DFT results

Within GGA-PBE, ordered Sn0.125Ge0.125Si0.75 in Cm is found to have a unit-cell parameter a of 13.26 Å, a lattice parameter b of 3.996 Å, a unit-cell edge length c of 6.924 Å, a theoretical density of 3.308 g/cm^3, a mean nearest-neighbour (NN) spacing of 2.404 Å and a conventional unit-cell parameter β of 99.99 °. Within BLYP, PtPdSi in F-43m (+3% biaxial strain in the (001) plane, other dimensions held) is found to have a density of states within about 0.2 eV of the Fermi energy of 0.476 states/eV per atom, a Fermi-surface average of v_F of 6.735 10⁵ m/s and a ⟨σ_∥⟩ (tension positive) of 7.584 GPa. Within PET-MAD-S 1.6+D3(BJ) (machine-learned potential), SrCaZrTiO6 in I-4 (-2% uniaxial strain along [100]) is found to have a strain energy E_s of 3.410 meV per atom and a stress along the uniaxial loading direction (positive for tension) of -4.434 GPa. Heusler LaCu2In (-1.5% uniaxial strain along [111]) was studied in GGA-PBEsol, where its calculated energy band gap equals 0.00 eV. aluminum orthotantalate (AlTaO4) in Cmc2_1 was studied in MACE-MPA-0 (machine-learned potential), where its average volume per atom equals 12.2 A^3/atom. As measured, AlTaO4 (C2/m) has a volume of 11.73 Å³/atom (diffraction). Within PBE0@PBE, InGaY2N4 in P-42m is found to have a calculated energy band gap of 2.22 eV. Within LDA (VWN), AuVO2 in R-3m (no spin) (remark: doubtful: it includes the strain energy of another functional's geometry) is found to have an energy relative to the ferromagnetically initialized configuration of -8.91 meV per V atom. Within GGA-PBEsol, Ti4CN3 in Pm-3m (at 5 GPa) is found to have a density of states within about 0.2 eV of the Fermi energy of 0.356 states/eV per atom. Within rigid-ion Morse (force field), Ba3ZrTi2O9 in Pmm2 (-2.4% uniaxial strain along [010]) (remark: doubtful) is found to have a strain energy E_s of 5.708 meV per atom and a stress along the uniaxial loading direction (positive for tension) of -5.810 GPa. Within SevenNet-0 (machine-learned potential), Pb3SSe2 in C2/m (+3.6% biaxial strain in the (001) plane, other dimensions held) is found to have a strain energy E_s of 21.10 meV per atom and a ⟨σ_∥⟩ (tension positive) of 3.058 GPa. Ba2AlTaO6 in P4/mmm (+2% biaxial strain in the (100) plane) was studied in LAK (remark: doubtful), where its m_e* equals 0.48 mₑ. Within LAK, ordered Sn0.25Si0.25Ge0.5 in R3m (+1% biaxial strain in the (10-10) plane) is found to have a density of states within about 0.2 eV of the Fermi energy of 0.016 states/eV per atom.